TlMoOF2 (space group No. 74), Imma order | RPA@r2SCAN (remark: doubtful: it includes the strain energy of another functional's geometry) | relative energy E_rel (reference: P4/mmm ordering) -28.77 meV per atom
Hf4CrCN4 (space group I4mm) | r²SCAN | net spin moment 0.31 Bohr magnetons per atom
Zn2SnCdO4 (space group No. 10) | r²SCAN | volumetric mass density 7.278 g/cm³ | mean NN distance 2.191 angstrom | a 5.526 angstrom | b-axis length 3.236 angstrom | lattice parameter c 5.728 angstrom | β angle of the conventional unit cell 108.5 degrees
Ag3AsSe3 (space group No. 161) | rSCAN (remark: doubtful: it includes the strain energy of another functional's geometry) | formation energy per atom -0.13 eV/atom [expt.: formation enthalpy = -102 kJ/mol (at 298 K, by electromotive force measurements)]
W6PtRh (space group P4/mmm), -2% uniaxial strain along [001] | r²SCAN | volume per atom 15.5 Å^3/atom
Mg2SnSiN4 (space group I-42m), -0.5% uniaxial strain along [001] | LAK | calculated direct band gap 2.639 eV
SeTe (space group C2/m), +2% biaxial strain in the (001) plane | optPBE-vdW | volume per atom 32.4 Å^3/atom
AgKRbP (space group No. 11) | r²SCAN | electron effective mass m* 0.39 m_e
AlZn2LiSe4 (space group No. 82) | PET-MAD-S 1.6 (machine-learned potential) | shear modulus (VRH average) 25.73 GPa | polycrystalline Young's modulus (Hill) 65.94 GPa | elastic constant C11 71.78 GPa | elastic constant C12 39.86 GPa | elastic constant C13 38.87 GPa | elastic constant C33 73.75 GPa
NiCo2Fe (space group No. 139) | GGA-PBEsol | volumetric mass density 9.127 g/cm³ | mean NN distance 2.460 angstrom | a 3.480 angstrom | lattice parameter c 6.984 angstrom | Co-site bond length averaged over the 12 nearest neighbours 2.463 angstrom
Ca7Sb3O2 (space group No. 139), on the lattice of Ca7Bi3O2 | r²SCAN | mean NN distance 2.712 angstrom | average first-shell bond length around the Sb site 3.371 angstrom
PtRu6Rh (space group No. 187) | PET-OMat-S (machine-learned potential) | elastic constant C44 114.2 GPa | νH 0.287 | vL (polycrystal) 5.928 km/s | transverse sound velocity vt of the polycrystalline aggregate 3.237 km/s | Debye temperature ΘD from the average sound velocity 445.9 K
V3W2C2N3 (space group R3m) | DFT-LDA | average DOS within approximately ±0.2 eV of the Fermi level 0.614 states/eV per atom
Pt6MnZn5 (space group No. 71) | HSE12 (remark: not the ground state) | net spin moment 0.39 Bohr magnetons per atom
Sc2Hf5ZrN8 (space group I4/mmm), -3% biaxial strain in the (110) plane | GGA-PBEsol | average DOS within approximately ±0.4 eV of the Fermi level 0.267 states/eV per atom | E_strained − E_unstrained 47.85 meV per atom | average of the two in-plane principal stresses (tension taken as positive) -24.09 GPa
CrMgSi4O10 (space group No. 130) | r²SCAN | net spin moment 0.25 Bohr magnetons per atom
TiFeBiSrO6 (space group No. 146) | GGA-PBEsol (remark: not the ground state; doubtful) | electron effective mass m* 2.78 m_e
C18H10Te2 (space group P21/c) | DFT-LDA | directional harmonic mean hole mass ⟨1/mh*⟩⁻¹ 2.333 m_e
Bi2Te3 (bismuth(III) telluride) (space group No. 164), +2% biaxial strain in the (0001) plane, other dimensions held | PBE0 | calculated direct band gap 1.625 eV [expt.: unstrained Bi2Te3 (R-3m): smallest direct gap = 0.18 eV]
BiGaSe2 (space group No. 166) | GGA-PBEsol | formation energy per atom -0.35 eV/atom
Ag3Co4 (space group No. 139) | GGA-PBEsol | volume per atom 13.2 Å^3/atom
AuK2I3Br2 (space group No. 2) | r²SCAN | formation energy per atom -1.11 eV/atom
PtNi2Ti (space group No. 123) | r²SCAN | volumetric mass density 11.77 g/cm³ | mean NN distance 2.618 angstrom | a 3.710 angstrom | lattice parameter c 3.694 angstrom | Pt-site bond length averaged over the 12 nearest neighbours 2.620 angstrom
CoNb (space group No. 10) | GGA-PBEsol | average DOS within approximately ±0.2 eV of the Fermi level 1.192 states/eV per atom